Computed values

compound	symmetry	system	method	remark	result	lab value
alpha-quartz SiO2	P3221	+1.5% biaxial strain in the (11-20) plane	r2SCAN+D3(BJ)	-	calculated lowest direct band-gap energy E_dir 6.717 eV	unstrained SiO2 (P42/mnm): optical gap = 8.75 eV (single crystal, 290 K, optical absorption threshold)
K3Na3Cu6As4	Cm	-2.25% isotropic strain within the (001) plane	PBEsol	-	unit-cell edge length a 13.49 Å; b lattice parameter 5.330 Å; length of lattice vector c 9.650 Å; density 4.237 g cm⁻³; average nearest-neighbor distance ⟨d_NN⟩ 2.665 Å; minimum distance from Na to its nearest neighbors 3.090 Å	-
Ca2TiVO6	P4/mmm	at 3 gigapascals	CHGNet 0.3.0 (machine-learned potential)	-	mean atomic volume 11.4 A^3/atom	-
Y2Se2HI	Pmm2	+3% isotropic strain within the (010) plane	LDA (VWN)	doubtful: the gap is so narrow that the bands may be crossed or inverted	calculated bandgap 0.10 eV	-
VSnS2Se2	P3m1	-1.6% isotropic strain within the (0001) plane	r2SCAN+rVV10	-	density of electronic states g(E) within roughly 0.2 eV on either side of the Fermi level 0.326 states/eV per atom; electron spin polarization in an energy window around E_F 72.80 %; largest atomic spin magnetic moment 1.357 μ_B	-
Ni2InSb	P21	-	r²SCAN	doubtful	formation energy per atom 0.01 eV/atom	-
otavite (cadmium(II) carbonate)	R-3c	+0.75% isotropic strain within the (10-10) plane	PET-OMAD-S (machine-learned potential)	-	mean atomic volume 11.5 A^3/atom	unstrained CdCO3 (R-3c): volume = 11.39 Å³/atom (diffraction)
ZnIn2	I4/mcm	+2.4% uniaxial deformation along [001]	PET-MAD-S 1.6 (machine-learned potential)	-	mean atomic volume 21.9 A^3/atom	-
cubic barium metatitanate	-	-	WC	-	mean atomic volume 12.6 A^3/atom	volume = 12.86 Å³/atom (diffraction)
SiC7	P-43m	-	HSE06@PBE	-	calculated lowest direct band-gap energy E_dir 3.995 eV	-
Al3As2Sb	P3m1	-	r²SCAN	-	θ_D^el 360.9 K	-
Ga4Al2PAs5	Cm	+3% biaxial strain in the (100) plane	PBE0@PBE	-	calculated lowest direct band-gap energy E_dir 1.783 eV	-
hexagonal tripotassium antimonide	-	-	PET-OMAD-S (machine-learned potential)	-	formation energy per atom -0.41 eV/atom	formation enthalpy = -180 kJ/mol (298 K, thermochemical tables)
Nb3VO8	Cmmm	-	PBEsol	not the ground state	density of electronic states g(E) within roughly 0.4 eV on either side of the Fermi level 0.474 states/eV per atom; electron spin polarization in an energy window around E_F 27.79 %	-
Cs6OCl4	R-3c	-1% biaxial strain in the (0001) plane	HSE06	-	calculated bandgap 3.12 eV	-
HfZr3O8	C222	+1.5% biaxial strain in the (100) plane	r²SCAN	doubtful	hole eff. mass (directional harmonic avg.) 1.257 m₀	-
CoAg3	Pmm2	-	PBE	-	density of electronic states g(E) within roughly 0.2 eV on either side of the Fermi level 1.028 states/eV per atom; avg. Fermi velocity v_F 2.515 10⁵ m/s; electron spin polarization in an energy window around E_F -73.31 %; largest atomic spin magnetic moment 1.800 μ_B	-
spinel cobalt(II,III) sulfide	-	+1.5% isotropic strain within the (110) plane	PBEsol	-	density of electronic states g(E) within roughly 0.4 eV on either side of the Fermi level 0.694 states/eV per atom	-
MnPtGa	F-43m	-	r²SCAN	not the ground state	frequency of the lowest Γ-point optical mode (negative values denote imaginary frequencies) 157.5 1/cm	-
Na6AsBi	P-6m2	-	PBEsol	-	frequency of the lowest Γ-point optical mode (negative values denote imaginary frequencies) 44.08 1/cm	-
VTi3O8	C222	-	SevenNet-0 (machine-learned potential)	without LO-TO splitting	highest phonon wavenumber at q = 0 (without LO–TO splitting) 753 1/cm	-
CdLa2P2Te	P-6m2	-	HSE06@PBE	-	calculated lowest direct band-gap energy E_dir 2.306 eV	-
cotunnite-type zirconium(IV) oxide	Pnma	-	PBE	-	mean atomic volume 10.3 A^3/atom	ZrO2 (P21/c): volume = 11.73 Å³/atom (298 K, diffraction)
zirconium(IV) telluride	P-3m1	in the unit cell of PtTe2	LDA+SOC	-	density of electronic states g(E) within roughly 0.2 eV on either side of the Fermi level 0.562 states/eV per atom; avg. Fermi velocity v_F 4.242 10⁵ m/s	-